Calculations on the (100) facet of bismuth selenide (Bi2Se3) in Pnma, orthorhombic (slab thickness = 5.8 Å) with LDA yield a conduction band minimum below the vacuum level of 4.72 eV.

Calculations on the (010) facet of Na2CdSnSe4 in C2/m, monoclinic (slab thickness = 6.0 Å) with PBEsol yield a mean nearest-neighbour distance of 2.648 Å, a film thickness (nucleus to nucleus) of 4.461 Å and a shortest interatomic contact of 2.459 Å.

Calculations on the (001) facet of barium orthotitanate (Ba2TiO4) in I4/mmm, tetragonal (slab thickness = 20.2 Å) with r2SCAN yield a valence band maximum below the vacuum level of 3.32 eV.

With PBE, we obtain for Ba2SrZr3O9 in P-3m1, trigonal an electron effective mass of 0.50 m_e.

Calculations on neutral interstitial O (O_i) in WMo7N8 in Cm, monoclinic (32-atom host supercell) with PBEsol yield a DOS within ~0.4 eV of EF of 0.343 states/eV per atom.

Calculations on Ga4NPAs2 in I-4, tetragonal with PBEsol yield a length of lattice vector a of 5.337 Å and a unit-cell parameter c of 10.45 Å.

Calculations on a Sn-on-Si substitution (Sn_Si) in Zr4Co7Si6 in Im-3m, cubic (dopant: Sn, 8.33%) with PBEsol yield a DOS within ~0.4 eV of EF of 0.407 states/eV per atom.

Calculations on CoNiB in Ima2 with MACE-MPA-0 (machine-learned potential) yield a K0 of 246 GPa.

With PET-OMat-S (machine-learned potential), we obtain for the (100) facet of YRh2Ge2 in I4/mmm, tetragonal (slab thickness = 4.1 Å) a surface energy per unit area of 1.40 J/m2.

With HSE06@PBE, we obtain for the (11-20) surface of NaSbSeTe in R3m (10.6 Å film) a conduction band minimum below the vacuum level of 3.57 eV.

With PET-OMat-S+D3(BJ) (machine-learned potential), we obtain for I substituting for Se in HgZnSSe in Pmm2 (1 in 8) a ΔE_sub of 0.11 eV.

Calculations on the (11-20) surface of In2PAs in P3m1 (4.2 Å film) with HSE06@PBE yield a calculated energy gap of 2.48 eV.

With PET-OMAD-S+D3(BJ) (machine-learned potential), we obtain for a neutral missing P atom (v_P) (5-fold site) in copper diphosphide (CuP2) in P21/c, monoclinic (supercell size: 24 atoms, chemical potential limit: P-rich) an E_f of 2.41 eV.

With LDA, we obtain for the (100) facet of YSc5N6 in C2/m, monoclinic (slab thickness = 14.3 Å) (remark: doubtful) an E_vac − EF of 3.59 eV.

With PBE, we obtain for the (100) facet of WMoSi4 in C2/m, monoclinic (slab thickness = 7.8 Å) a DOS within ~0.2 eV of EF of 0.539 states/eV per atom.

Calculations on HfWN2 in P-6m2 with PBE yield a DOS within ~0.2 eV of EF of 0.174 states/eV per atom, a mean magnitude of the group velocity on the Fermi surface of 2.661 10⁵ m/s, a Voigt–Reuss–Hill shear modulus of 195.1 GPa, a VRH Young's modulus of 480.9 GPa, a c11 of 565.3 GPa and a c12 of 178.8 GPa.

With SCAN, we obtain for the (11-20) facet of In2AlP2As in P3m1, trigonal (slab thickness = 6.1 Å) a valence band maximum below the vacuum level of 5.49 eV.

With r2SCAN, we obtain for a Cl-on-S substitution (Cl_S) (site 6 of 7) in Ge5S7Se3 in P3m1, trigonal (dopant: Cl, 14.3%) a DOS within ~0.4 eV of EF of 0.205 states/eV per atom.

With PBEsol, we obtain for the (110) facet of VNiSi in F-43m, cubic (slab thickness = 5.7 Å) a max. atomic spin moment ms of 0.385 μB.

Calculations on the (11-20) facet of PbSiC2 in R3m, rhombohedral (slab thickness = 5.1 Å) with PBE+D3 yield an E_vac − EF of 4.59 eV.

Calculations on indium phosphide (InP) in P4/nmm, tetragonal with PET-MAD-S 1.6 (machine-learned potential) yield a volume of 22.5 A^3/atom. In experiments on InP (F-43m), the volume is 25.41 Å³/atom (diffraction).

With PBE, we obtain for antifluorite potassium hexachloroplatinate a volume of 27.9 A^3/atom. When K2PtCl6 (Fm-3m) is measured, the volume is 25.77 Å³/atom (295 K, diffraction).

With LDA, we obtain for Co3Cu2 in P-3m1, trigonal (remark: doubtful: it includes the strain energy of another functional's geometry) a ΔEf of 0.04 eV per atom.

Calculations on CdSnS2 in P4/mmm, tetragonal with PBE+D3(BJ) yield a DOS within ~0.2 eV of EF of 0.172 states/eV per atom.

With r2SCAN+rVV10, we obtain for a 2D form of Sb2Ge3O9 in P63/m, hexagonal (number of layers: 1) a calculated energy gap of 4.69 eV.

Calculations on the (11-20) surface of GeS in R3m (22.6 Å film) with LAK yield a calculated energy gap of 0.71 eV. Experiment gives bulk GeS (Pnma) a band gap of 1.8 eV (300 K).

Calculations on TiNbCN in R3m, rhombohedral with MACE-MPA-0 (machine-learned potential) yield a volume of 10.4 A^3/atom.

Calculations on the (010) surface of SnGeSb2Te5 in Cm (6.2 Å film) with LDA (remark: doubtful: it includes the strain energy of another functional's geometry) yield a surface energy per unit area of 0.26 J/m2.

With r2SCAN+D3(BJ), we obtain for a neutral missing Sn atom (v_Sn) (site 3 of 4) in Sn4S7Se in Pm, monoclinic (24-atom host supercell) a mean radial displacement of the defect's first coordination shell (positive outward) of -0.267 Å and a maximum displacement of a host atom from its unrelaxed position of 1.304 Å.

Calculations on a neutral missing N atom (v_N) (next to 3 Si) in GeSi5N8 in I-4, tetragonal (28-atom host supercell) with HSE06 (remark: doubtful) yield a total spin magnetic moment of the cell of 0.250 μB and a max. atomic spin moment ms of 0.043 μB.

With PET-OMAD-S (machine-learned potential), we obtain for CdIn in P4/nmm, tetragonal a ΔEf of 0.02 eV per atom.

With RPBE+D3, we obtain for cubic strontium stannate a K0 of 134 GPa.